First-principles data

Task: estimate the DFT (PBE) result for the (112̄0) Y₂ScInN₄ surface (R3̄m) (8.4 Å film) (remark: doubtful: it includes the strain energy of another functional's geometry).
Answer: surface energy per unit area 2.0 J/m^2

Q: What does DFT (PBEsol) give for a neutral niobium vacancy (V_Nb) (site 2 of 2) in K₃TaNb₂O₉ (P4mm) (30-atom cell) (remark: doubtful: the moment doesn't fit the electron count, so bands are partly filled on this k-mesh)?
A: The cell spin magnetic moment is 4.875 μ_B and the maximum atom-resolved spin moment is 0.619 μ_B.

Task: estimate the DFT (PBE) result for the (110) InAlN₂ surface (I4̄2d) (6.7 Å film).
Answer: surface energy per unit area 1.7 J/m^2

Q: What does r2SCAN+D3(BJ) give for WMoTe₂SSe (P1)?
A: The unit-cell parameter a is 3.379 Å, the unit-cell edge length b is 5.817 Å and the c is 14.18 Å.

Task: estimate the DFT (PBEsol) result for the (110) FeNi₃B₂ surface (Fmm2) (5.4 Å film) (remark: not the ground state).
Answer: surface energy per unit area 2.8 J/m^2

Task: estimate the SevenNet-0 (machine-learned potential) result for neutral hydrogen in an interstitial position (Hᵢ) in 2H-MoTe₂ (P6₃/mmc) (24-atom cell, Te-rich) (remark: doubtful: it includes the strain energy of another functional's geometry).
Answer: defect formation enthalpy ΔHf 0.5 eV

Q: What does r2SCAN meta-GGA give for phosphorus substituting for arsenic (P_As) (4-fold site) in YCuAs₂ (P4/nmm) (1 in 16)?
A: The unit-cell parameter a is 3.873 Å, the c is 9.923 Å, the doped-site bond distance d_avg, averaged over the 4 nearest neighbours is 2.394 Å and the change in cell volume per atom is -0.643 %.

Task: estimate the DFT (PBEsol) result for a neutral N vacancy (site 2 of 6) in In3GaAl2N6 (P3m1) (36-atom cell).
Answer: average outward breathing displacement of the defect's nearest neighbours 0.082 Å and max. displacement of host atoms 0.345 Å

Q: What does PET-OMat-S (machine-learned potential) give for neutral hydrogen in an interstitial position (Hᵢ) in InGaPAs (R3m) (under -0.75% of biaxial strain in the (0001) plane (on the ordered crystal's own axes), 28-atom cell, from the pure elements)?
A: The defect formation enthalpy ΔHf is 1.1 eV.

Task: estimate the DFT (PBEsol) result for a film with its surfaces parallel to the (110) planes of Au₅Ag (about 8 Å thick ({210} on the underlying cubic axes), with Ni for the outermost Au).
Answer: ⟨dNN⟩ 2.573 Å, thickness between the outermost atoms 6.211 Å and nearest-neighbor distance between a substituted site and the rest of the film 2.463 Å

Q: What does HSE06@PBE give for an isolated sheet of Mo₃SSe₃Te₂?
A: The calculated largest gap near EF is 2.045 eV and the calculated gap between the highest occupied and lowest unoccupied levels is 2.045 eV.

Q: What does DFT (PBEsol) give for the (101̄0) PtCrSb₂ surface (P3̄m1) (3.6 Å film)?
A: The net magnetization is 1.0 μB per atom.

Q: What does DFT (PBEsol) give for Sb₂RuFeO₆ (R3)?
A: The DOS within ~0.4 eV of EF is 0.661 states/eV per atom, the spin polarization around the Fermi energy is -1.10 % and the maximum atom-resolved spin moment is 3.570 μ_B.

Q: What does SevenNet-l3i5 (machine-learned potential) give for IrNiGe₂ (Pmn2₁)?
A: The lowest optical-branch frequency at the BZ center (negative for an imaginary mode) is 77.51 1/cm.

Q: What does DFT-LDA give for the (110) MnZn surface (Pm3̄m) (6.2 Å film) (remark: doubtful: it includes the strain energy of another functional's geometry)?
A: The surface energy per unit area is 2.0 J/m^2.

Task: estimate the DFT-LDA result for Ga₃Al₃N₅P (P3m1).
Answer: DOS within ~0.4 eV of EF 0.048 states/eV per atom

Task: estimate the DFT (PBE) result for a neutral silicon vacancy (V_Si) (site 1 of 6) in GeSi₁₁ (C2) (36-atom cell).
Answer: average outward breathing displacement of the defect's nearest neighbours -0.204 Å and max. displacement of host atoms 0.387 Å

Q: What does DFT (PBEsol) give for PbBaTi₂O₆ (P4/mmm)?
A: The unit-cell parameter a is 3.947 Å, the c is 7.881 Å, the calculated density is 7.253 g/cm³, the ⟨dNN⟩ is 2.129 Å and the mean nearest-neighbour (NN) distance of lead for a coordination number of 12 is 2.779 Å.

Q: What does PBE+D3 give for aluminum substituting for zinc (Al_Zn) (site 4 of 4) in MgCdZn₄O₆ (P3m1) (1 in 12) (remark: doubtful: it includes the strain energy of another functional's geometry)?
A: The substitutional energy is -3.3 eV.

Task: estimate the DFT (PBE) result for germanium substituting for phosphorus (Ge_P) in Al₂NP (R3m) (7.69% Ge).
Answer: unit-cell parameter a 3.448 Å, c 17.71 Å, doped-site bond distance d_avg, averaged over the 4 nearest neighbours 2.384 Å and change in cell volume per atom -0.571 %

Task: estimate the HSE06@PBE result for the (001) rock-salt NaCl surface (Fm3̄m) (5.6 Å film).
Answer: E_vac − E_VBM 7.8 eV
As measured, NaCl (Fm-3m) has an ionisation energy of 8.54 eV (photoelectric threshold).

Q: What does DFT (PBE) give for the (010) surface of KSb2 (C2/m) (6.3 Å film)?
A: The E_vac − E_VBM is 2.5 eV.

Q: What does DFT (PBE) give for the (110) YAl₂N₃ surface (Cmc2₁) (10.0 Å film)?
A: The E_vac − E_VBM is 3.7 eV.

Task: estimate the DFT (PBE) result for stishovite (SiO₂).
Answer: calculated band gap 5.0 eV
As measured, it has an optical gap of 8.75 eV (single crystal, 290 K, optical absorption threshold).

Q: What does DFT (PBE) give for the (010) TiIrSi₂ surface (Pmc2₁) (4.7 Å film)?
A: The DOS within ~0.2 eV of EF is 0.741 states/eV per atom.

Task: estimate the DFT-LDA result for a neutral nitrogen vacancy (V_N) (site 1 of 2) in BN (P6̄m2) (48-atom cell, B-rich) (remark: doubtful: it includes the strain energy of another functional's geometry).
Answer: defect formation enthalpy ΔHf 5.3 eV

Task: estimate the PW91 result for LaAu (Cmcm).
Answer: DOS within ~0.2 eV of EF 0.733 states/eV per atom and ⟨vF⟩ 4.361 10⁵ m/s

Q: What does DFT-LDA give for HfSSe (C2/m) (remark: doubtful: it includes the strain energy of another functional's geometry)?
A: The formation energy per atom is -1.6 eV/atom.

Q: What does DFT (PBE) give for Sn substituting for Sb (site 3 of 3) in Ga7P4Sb3 (P1) (1 in 6)?
A: The unit-cell parameter a is 4.022 Å, the unit-cell edge length b is 7.144 Å, the c is 12.42 Å, the doped-site bond distance d_avg, averaged over the 4 nearest neighbours is 2.622 Å and the change in cell volume per atom is -0.246 %.

Q: What does DFT (PBEsol) give for the (112̄0) InGaPSb surface (R3m) (6.4 Å film)?
A: The calculated band gap is 0.2 eV.

Task: estimate the LAK result for the (11-20) surface of B2AsSb (P3m1) (3.6 Å film).
Answer: E_vac − E_VBM 5.4 eV

Task: estimate the PBE+D3(BJ) result for an isolated sheet of In₂SeS (R3m) (2 layers).
Answer: energy of cleavage 0.3 J/m^2